Calculated properties

We ran PET-OMat-S (machine-learned potential) on baddeleyite-type TiO2 and found that its bulk modulus is 143 GPa. Experimentally, it has a bulk modulus of 290 GPa (powder, high-pressure X-ray diffraction).

When Fe3Co3Mg2C2 (P4mm) is calculated with PET-OMat-S (machine-learned potential), the bulk modulus is 154 GPa.

When AgCu2Al3 (P4/mmm) is calculated with PET-OMat-S (machine-learned potential), the bulk modulus is 101 GPa.

When TaSiC2 (R3m) is calculated with PET-OMAD-S (machine-learned potential), the bulk modulus is 205 GPa.

We ran SevenNet-l3i5 (machine-learned potential) on B20 RuSi and found that its bulk modulus is 125 GPa.

When ordered ScGa0.5Al0.5O3 (R3) is calculated with DFT (PBEsol), the bulk modulus is 205 GPa.

We ran DFT (PBE) on ordered Hf0.75Ti0.25N (Pm-3m) and found that its bulk modulus is 268 GPa.

We ran DFT (r2SCAN) on ordered Sn0.25Si0.75 (Cmcm) and found that its bulk modulus is 78 GPa.